With LAK, we obtain for wurtzite AlP (P63mc) (ε_biax = -3.6% in the (11-20) plane) a volume of 19.8 A^3/atom.

With MEAM (force field), we obtain for L10 FePd (at a pressure of 1.5 GPa) a volume of 13.5 A^3/atom.

With DFT (PBEsol), we obtain for TaNb6N7 (R-3) a volume of 10.5 A^3/atom.

With DFT (PBEsol), we obtain for RbSrBi (Imm2) a volume of 42.3 A^3/atom.

Experimentally, Na3Sb (P63/mmc) has a volume of 29.48 Å³/atom (diffraction). Calculations on cubic Na3Sb (Fm-3m) with DFT (PBEsol) yield a volume of 25.9 A^3/atom.

Calculations on Mo3SiC4 (P-43m) with SevenNet-l3i5 (machine-learned potential) yield a volume of 12.1 A^3/atom.

Calculations on ScInAl2N4 (I-4) (+2.4% uniaxial strain along [001]) with DFT (PBEsol) yield a volume of 12.5 A^3/atom.

With DFT (PBEsol), we obtain for TlLi3Se2 (Cmme) a volume of 30.9 A^3/atom.